{"formula": "HfZrO4", "sg": "P-4m2", "case": "at 5 GPa", "xc": "DFT (r2SCAN)", "change in volume [%]": -2.424}
{"formula": "YLaIn4", "sg": "F-43m, no. 216", "xc": "hybrid DFT (HSE06)", "density of states within about 0.2 eV of the Fermi level [states/eV per atom]": 0.351, "shear modulus (Hill average) [GPa]": 31.30, "Young's modulus (Hill average) [GPa]": 80.37, "elastic constant C11 [GPa]": 112.7, "elastic constant C12 [GPa]": 36.60, "elastic constant C44 [GPa]": 27.45}
{"formula": "MnNb2Ta", "sg": "Immm, no. 71", "case": "on the lattice of HfNb2Mn", "xc": "TM", "density of states within about 0.2 eV of the Fermi level [states/eV per atom]": 0.634, "mean Fermi velocity [10⁵ m/s]": 4.835}
{"formula": "TlLi3", "sg": "Fm-3m, no. 225", "case": "at 3 GPa", "xc": "HSEsol", "remark": "without LO-TO splitting", "highest zone-center phonon frequency [cm⁻¹]": 392}
{"formula": "Al2SrC2", "sg": "P-3m1, no. 164", "case": "+2.4% biaxial strain in the (0001) plane", "xc": "DFT (PBEsol)", "energy relative to the unstrained cell [meV/atom]": 13.81, "mean in-plane stress, positive in tension [GPa]": 6.456}
{"formula": "Al3InSb2Bi2", "sg": "Fmm2, no. 42", "xc": "DFT-LDA", "remark": "doubtful: it includes the strain energy of another functional's geometry", "energy of mixing from In2SbBi and Al2SbBi in the P-4m2 structure [meV/atom]": 2.456}
{"formula": "Zr2GeC", "sg": "R-3m, no. 166", "xc": "DFT (PBEsol)", "resistivity times mean free path, ρλ (in the basal plane) [10⁻¹⁶ Ω m²]": 13.00, "resistivity times mean free path, ρλ (along c) [10⁻¹⁶ Ω m²]": 18.95}
{"formula": "CdHgZn2Se4", "sg": "P-42m", "xc": "MS-B86bl", "mean electron effective mass [electron masses]": 0.06}
{"formula": "Al2AuY", "sg": "Cmcm, no. 63", "xc": "r2SCAN+SOC", "calculated band gap [eV]": 0.0}
{"formula": "MnP-type NiSi", "sg": "Pnma", "case": "+1% biaxial strain in the (100) plane", "xc": "rSCAN", "remark": "doubtful", "density of states within about 0.2 eV of the Fermi level [states/eV per atom]": 0.243}
{"formula": "Cd2MgSeSTe", "sg": "Cm, no. 8", "case": "+2% biaxial strain in the (001) plane", "xc": "DFT (PBEsol)", "remark": "without LO-TO splitting", "highest zone-center phonon frequency [cm⁻¹]": 319}
{"formula": "Hg4MgSe2Te3", "sg": "R3m, no. 160", "case": "on the lattice of CdHg4Se2Te3", "xc": "DFT (r2SCAN)", "remark": "without LO-TO splitting", "highest zone-center phonon frequency [cm⁻¹]": 256}
{"formula": "InGa2AsSb2", "sg": "Imm2, no. 44", "xc": "DFT-LDA", "volume [Å³ per atom]": 28}
{"formula": "Ni2Pt5Co", "sg": "I4/mmm, no. 139", "xc": "PET-OMat-S (machine-learned potential)", "transverse speed of sound in a polycrystal [km/s]": 2.243, "elastic Debye temperature [K]": 310.2}
{"formula": "Sn2Hg2MgSe5", "sg": "R3m, no. 160", "xc": "DFT (PBEsol)", "remark": "without LO-TO splitting", "highest zone-center phonon frequency [cm⁻¹]": 224}
{"formula": "ordered Ta0.5Nb1.5Ni", "sg": "Amm2, no. 38", "case": "-2.4% biaxial strain in the (100) plane", "xc": "PET-MAD-S 1.6 (machine-learned potential)", "lowest optical phonon at the zone centre (negative if imaginary) [cm⁻¹]": 108.0}
{"formula": "CuNi2Zr", "sg": "I-4m2, no. 119", "xc": "DFT (PBEsol)", "resistivity times mean free path, ρλ (mean over directions) [10⁻¹⁶ Ω m²]": 15.29, "resistivity times mean free path, ρλ (in the basal plane) [10⁻¹⁶ Ω m²]": 11.98, "resistivity times mean free path, ρλ (along c) [10⁻¹⁶ Ω m²]": 34.16, "Poisson's ratio (Hill average)": 0.327, "longitudinal speed of sound in a polycrystal [km/s]": 5.565, "transverse speed of sound in a polycrystal [km/s]": 2.822}
{"formula": "cotunnite HfO2", "sg": "Pnma, no. 62", "case": "+2.4% biaxial strain in the (001) plane, other dimensions held", "xc": "DFT (r2SCAN)", "remark": "without LO-TO splitting", "highest zone-center phonon frequency [cm⁻¹]": 678, "experiment": "unstrained HfO2 (P21/c): highest zone-centre phonon 773 cm⁻¹ (Raman scattering)"}
{"formula": "Al8NiSc2", "sg": "P4/mmm, no. 123", "xc": "hybrid DFT (HSE06)", "lowest optical phonon at the zone centre (negative if imaginary) [cm⁻¹]": 130.2}
{"formula": "GaAu", "sg": "Pnma, no. 62", "xc": "hybrid DFT (HSE06)", "remark": "doubtful: it relaxed to a cell whose proportions differ from the given one's by over 8%", "lowest optical phonon at the zone centre (negative if imaginary) [cm⁻¹]": 33.76}
{"formula": "Zn2MnBa2Sb2O2", "sg": "I4/mmm, no. 139", "xc": "DFT (PBEsol)", "remark": "without LO-TO splitting", "highest zone-center phonon frequency [cm⁻¹]": 329}
{"formula": "NiRu5", "sg": "P-6m2, no. 187", "case": "at 20 GPa", "xc": "DFT (PBEsol)", "remark": "without LO-TO splitting", "highest zone-center phonon frequency [cm⁻¹]": 316}
{"formula": "Cu3CaSi", "sg": "I4mm, no. 107", "xc": "hybrid DFT (HSE06)", "formation energy [eV per atom]": -0.2}
{"formula": "Zn2Ru2CaB", "sg": "P4/mmm, no. 123", "xc": "vdW-DF-cx", "formation energy [eV per atom]": -0.2}